Calculated properties

[DFT-PBE] Hg2 S2 Te1 Zn1(1 0 0) slab [Imm2], 6.4 Å film: IP = 5.58 eV
[DFT (r2SCAN)] Cs1 I1, slab cut parallel to the (001) plane, about 8 Å thick, with Rb for the outermost Cs: IP = 5.84 eV
[PBE+D3(BJ)] ordered In0.5Ga0.5Se0.75Te0.25 [Pm], 2D sheet, 2 layers (remark: doubtful): IP = 5.20 eV
[PBE+D3(BJ)] In1 P2 Tl1(11-20) slab [R3m], 10.7 Å film: IP = 5.16 eV
[rev-vdW-DF2] γ-InSe [R3m], 2D sheet, 3 layers: IP = 5.65 eV
[DFT-PBEsol] rock-salt CsCl [Fm-3m], (001) surface, 6.9 Å film: IP = 5.80 eV [expt.: CsCl (Pm-3m): ionisation energy 7.71 eV (photoelectric threshold)]
[DFT (LDA)] Li2CrO3 [Cc], (010) surface, 8.4 Å film: IP = 5.01 eV
[DFT (r2SCAN)] B1 N1 [P-6m2], 2D sheet, 1 layer: IP = 6.05 eV
[revPBE] As1 In3 P2(1 0 0) slab [Imm2], 4.2 Å film: IP = 5.15 eV
[DFT-PBE] aragonite-type PbCO3(0 0 1) slab, 17.1 Å film: IP = 5.88 eV
[r²SCAN+D3(BJ)] 4H-SnSe2, 2D sheet, 3 layers (remark: doubtful): IP = 6.19 eV
[HSE06@PBE] Ge1 S1 Se5 Sn2 [Cm], 2D sheet, 3 layers (remark: doubtful): IP = 6.42 eV
[HSEsol] black orthorhombic CsPbI3(0 1 0) slab, 7.3 Å film: IP = 6.81 eV [expt.: CsPbI3 (orthorhombic perovskite, Pnma): ionisation energy 6.25 eV (film, UPS with fitted band onset)]
[HSE06@PBE] layered hexagonal AlN(10-10) slab [P6_3/mmc], 14.3 Å film: IP = 5.43 eV [expt.: AlN (P63mc): ionisation energy 9.5 eV (air-exposed epitaxial film, unchanged after sputter and anneal, synchrotron ARUPS)]
[HSE06@PBE] 3C-SiC [F-43m], (110) surface, 9.2 Å film, hydrogen-capped: IP = 5.68 eV
[hybrid DFT (HSE06)] In1 N3 Sc1 Y1(0 1 0) slab [Imm2], 7.0 Å film: IP = 4.34 eV
[DFT-PBE] SnSi2 [Imma], (110) surface, 9.7 Å film, hydrogen-capped: IP = 4.80 eV
[PBE+D3(BJ)] ordered In0.5Ga0.5S [R3m], 2D sheet, 2 layers (remark: doubtful): IP = 6.32 eV
[DFT-PBEsol] Bi1 Na1 S1 Se1(11-20) slab [R3m], 6.1 Å film: IP = 4.67 eV
[DFT (r2SCAN)] Cl2 Pb1(1 1 0) slab [Fm-3m], 12.2 Å film: IP = 6.81 eV
[DFT-PBE] Ge3 S1 Se1 Te1(0 1 0) slab [Cm], 10.0 Å film: IP = 4.98 eV
[PW91] MoW2Se3Te3, sheet (remark: doubtful): IP = 5.43 eV
[DFT-PBE] Al2 Ca1 Si2(11-20) slab [P-3m1], 8.3 Å film: IP = 3.93 eV
[revPBE] Ca1 Li2 O4 Si1(1 0 0) slab [I-42m], 12.6 Å film: IP = 6.73 eV